Computed values

With HSE06, we obtain for Au3NbS3Se (space group R3m) an average volume per atom of 27 A^3/atom. Calculations on BaSrAl2F10 (space group Imm2) with PET-MAD-S 1.6+D3(BJ) (machine-learned potential) yield an average volume per atom of 15 A^3/atom. Calculations on C6H8I4Hg2N2 (space group P-1) (pressure: 4 GPa) with HSE06+D3 yield an average volume per atom of 15 A^3/atom. With PET-OMat-S (machine-learned potential), we obtain for PbSn2ZnTe4 (space group Pmm2) an average volume per atom of 32 A^3/atom. Calculations on Sr2Pt4Ga3Al (space group P-4m2) (-1% uniaxial strain along [001]) with PET-MAD-S 1.6 (machine-learned potential) yield an average volume per atom of 20 A^3/atom. With r2SCAN+SOC, we obtain for TiMo (space group Fd-3m) an average volume per atom of 16 A^3/atom. Calculations on C8H14O4 (space group P1) (pressure: 1 GPa) with rVV10 yield an average volume per atom of 8 A^3/atom. As measured, C8H14O4 (P1) at ambient pressure has a volume of 8.53 Å³/atom (296 K, diffraction). With optB88-vdW, we obtain for TaSn4S6Se4 (space group P3m1) an average volume per atom of 24 A^3/atom. With optB88-vdW, we obtain for CdSnCl6 (space group R-3) an average volume per atom of 25 A^3/atom. With r2SCAN+rVV10, we obtain for MoSnS2Se2 (space group C2/m) an average volume per atom of 22 A^3/atom. With TM, we obtain for MgAuSb (space group F-43m) ((001) plane strained biaxially by -2%) an average volume per atom of 22 A^3/atom. Calculations on α-GeSe (space group Pnma) (-0.75% uniaxial strain along [010]) with r2SCAN+rVV10 yield an average volume per atom of 24 A^3/atom. In experiments on unstrained GeSe (Pnma), the volume is 22.57 Å³/atom (diffraction). Calculations on BeCuGaSe3 (space group Cm) (ordered, space group Cm, 57% unlike pairs) with PBEsol (remark: doubtful: it relaxed to a cell whose proportions differ from the given one's by over 8%) yield an average volume per atom of 20 A^3/atom. Calculations on Hf11Ru (space group Immm) with PBEsol yield an average volume per atom of 21 A^3/atom. With LDA, we obtain for In3PAsSb (space group Pm) ((001) plane strained biaxially by -1%) an average volume per atom of 28 A^3/atom. Calculations on Ta2TiSi3C6 (space group P3m1) (+3% biaxial strain in the (11-20) plane) with r2SCAN yield an average volume per atom of 13 A^3/atom.